How well do first-principles methods describe C4H5N5O4 (Pc)?

Volume: calculated: r²SCAN+rVV10 9.36 Å³/atom | expt.: 9.87 Å³/atom (170 K, diffraction)